Simulation summary

DFT (r2SCAN) predicts that Cs2BaSnI6 in P4/m has a hole mass (harmonic mean over directions) of 0.389 m_e.
MS2 predicts that fluorite zirconia has a volume of 11.0 Å³/atom. Measurements on it find a volume of 11.34 Å³/atom (diffraction).
PBE+D3(BJ) gives CdGeBr6 in R3 (at the lattice parameters of CdSnBr6) a mean distance to the nearest neighbour of 2.560 Å and a mean distance from the Ge site to its 6 nearest neighbours of 2.526 Å.
DFT-PBEsol predicts that Ba2SrTi3O9 in Cmm2 has a longest distance from O to its first shell of neighbours of 1.995 Å.
DFT-PBE gives TiSiC2 in P6_3mc a volume of 11.8 Å³/atom.
SevenNet-0+D3(BJ) (machine-learned potential) gives kyanite (Al2SiO5) in P-1 (+3% uniaxial deformation along [001]) a volume of 9.4 Å³/atom. In experiments on unstrained Al2SiO5 (P-1), the volume is 9.13 Å³/atom (diffraction).
HSE06@PBE predicts that Na3LiBrCl3 in R3m has a calculated band gap of 5.70 eV.
DFT-PBEsol gives Cd2SeS in P-4m2 (+1% uniaxial deformation along [100]) (remark: without LO-TO splitting) a highest zone-center phonon frequency of 251 cm-1.
HSE06@PBE gives HZO in I-4m2 a calculated smallest direct gap of 6.287 eV.
DFT-PBEsol gives Ba2SrHf3O9 in Cmmm a volume of 14.1 Å³/atom.
DFT-PBE gives BaHfAl4 in F-43m ((111) plane strained biaxially by +1%) a volume of 21.5 Å³/atom.
DFT-PBEsol predicts that NiIn2S4 in Fd-3m (remark: not the ground state) has a volume of 19.9 Å³/atom.
MACE-MPA-0 (machine-learned potential) gives In2GaAlS6 in Cm a lowest optical phonon at the zone centre (negative if imaginary) of 47.64 cm⁻¹.
GFN1-xTB (tight binding) predicts that SiSn in Imm2 has a volume of 27.1 Å³/atom.
DFT-PBE gives TaInO2 in P-6m2 an elastic constant C33 of 194.1 GPa, an elastic constant C44 of 22.38 GPa, a Drude plasma energy (mean over directions) of 4.506 eV, a Drude plasma energy (in the basal plane) of 5.426 eV, a Drude plasma energy (along c) of 1.418 eV and a resistivity times mean free path, ρλ (mean over directions) of 15.82 10⁻¹⁶ Ω m².
GW (G₀W₀@PBE) gives LiAsSe2 in Cc a calculated smallest direct gap of 1.253 eV. Experiment gives it a band gap of 1.11 eV (powder).
DFT-PBEsol gives ZrW3TiC5 in R3m (P = 3 GPa) a calculated band gap of 0.00 eV.
DFT-PBEsol gives Hf2TiTaO8 in P2 a mean distance from the Ta site to its 6 nearest neighbours of 1.995 Å.
DFT-PBEsol gives LiBiSn2O6 in R3 (P = 6 GPa) a lattice constant a of 5.501 Å, a lattice constant c of 13.77 Å, a density of 7.585 g/cm³, a mean distance to the nearest neighbour of 2.074 Å, a shortest distance from O to its first shell of neighbours of 2.015 Å and a longest distance from O to its first shell of neighbours of 2.404 Å.
DFT-PBEsol predicts that CrW3C2N2 in Fmm2 ((001) plane strained biaxially by +2.4%) has a volume of 10.0 Å³/atom.
MACE-MPA-0+D3(BJ) (machine-learned potential) predicts that LiBiZr2O6 in Pmm2 (remark: without LO-TO splitting) has a highest zone-center phonon frequency of 766 cm-1.
WC predicts that TaNbCN in R3m (shear strain of +4.5% between the [1-100] and [0001] directions) has a density of states within about 0.2 eV of the Fermi level of 0.296 states/eV per atom and a mean Fermi velocity of 7.550 10⁵ m/s.
DFT-PBE predicts that CoRh2CuAl8 in Cmmm has a density of states within about 0.4 eV of the Fermi level of 0.414 states/eV per atom.
MACE-MPA-0 (machine-learned potential) gives AgAlMo2O8 in P2 ((001) plane strained biaxially by -3%) a volume of 11.3 Å³/atom.